Computed values

LiCaCl3 (Cmc21), +1.12% shear strain between [001] and [010] by rev-vdW-DF2 -> calculated smallest valence-to-conduction band gap at the same k-point 5.408 eV
Kr (Fm-3m), 8 GPa by HSE06+D3 -> calculated smallest valence-to-conduction band gap at the same k-point 9.311 eV, median energy of optical excitations 14.27 eV [expt.: Kr (solid, Fm-3m) at ambient pressure: band gap 11.7 eV (20 K, optical absorption)]
Cl2Sr (R-3m) by r2SCAN+D3(BJ) -> calculated smallest valence-to-conduction band gap at the same k-point 5.783 eV [expt.: Cl2Sr (Fm-3m): band gap 7.5 eV]
LiAlSiGeO6 (P2), +1% biaxial strain in the (010) plane, other dimensions held by PBE0 -> calculated smallest valence-to-conduction band gap at the same k-point 7.095 eV
CSe2 (Pa-3) by HISS -> calculated smallest valence-to-conduction band gap at the same k-point 3.515 eV, hole effective mass (harmonic mean over directions) 1.065 m_0
AsBaCdF (P4/nmm), uniaxial [001] strain of -0.75% by evGW0@PBEsol -> calculated smallest valence-to-conduction band gap at the same k-point 1.595 eV
O4Ru (C2/c), 3 GPa by TASK -> calculated smallest valence-to-conduction band gap at the same k-point 3.120 eV
AlLuN4O2Ta2 (Fmm2) by HSE06 -> calculated smallest valence-to-conduction band gap at the same k-point 0.497 eV, hole effective mass (harmonic mean over directions) 0.985 m_0, median energy of optical excitations 5.747 eV
Pb5S2SeTe2 (I4mm), at 0.5 GPa by LDA -> calculated smallest valence-to-conduction band gap at the same k-point 0.537 eV
CdO4Zn3 (R-3m), (0001)-plane biaxial strain: +1% by HSE06 -> calculated smallest valence-to-conduction band gap at the same k-point 1.932 eV, median energy of optical excitations 8.932 eV [expt.: CdO4Zn3 (alloy, P63mc): band gap 2.46 eV (film, near-band-edge luminescence)]
C4H12Cl2PtS2 (P2_1/c), 1 GPa by HSE06+D3 -> calculated smallest valence-to-conduction band gap at the same k-point 4.099 eV
Pb3SeTe2 (I4/mmm) by GW (G₀W₀@HSE06) -> calculated smallest valence-to-conduction band gap at the same k-point 0.860 eV, median energy of optical excitations 2.561 eV